- ordered PbS₀.₅Se₀.₅ in P4̄m2: DFT (PBEsol) calculated smallest valence-to-conduction band gap at the same k-point 0.826 eV; vs observed: PbS0.5Se0.5 (alloy, Fm-3m): band gap = 0.33 eV (300 K)
- wurtzite Si₀.₅Ge₀.₅ in P6₃mc: SCAN E − E(I4̄m2) -371.8 meV atom⁻¹
- VMo₃S₈ in Pmm2: DFT (PBEsol) (remark: doubtful: it includes the strain energy of another functional's geometry) formation energy from the elements -1.0 eV atom⁻¹
- Al₃SbAs₂ in P3m1, under biaxial strain of -4.5% in the (0001) plane: B3PW91 calculated smallest valence-to-conduction band gap at the same k-point 1.701 eV
- MnFe2Co2 in Fmmm, +2.25% biaxial strain in the (001) plane: DFT (PBE) magnetic moment per atom 2.1 Bohr magnetons per atom
- cesium silver antimony iodide (Cs₂AgSbI₆) in P4/mmm: MACE-MPA-0 (machine-learned potential) lowest q = 0 optical phonon frequency ν_opt (minus sign if imaginary) 10.51 cm^-1
- ordered YScAl₀.₅In₀.₅N₃ in P2/m, under biaxial strain of -3% in the (001) plane: DFT (PBEsol) calculated smallest valence-to-conduction band gap at the same k-point 0.773 eV
- WMoO6 in P4mm: revPBE atomic volume 15 Å3/atom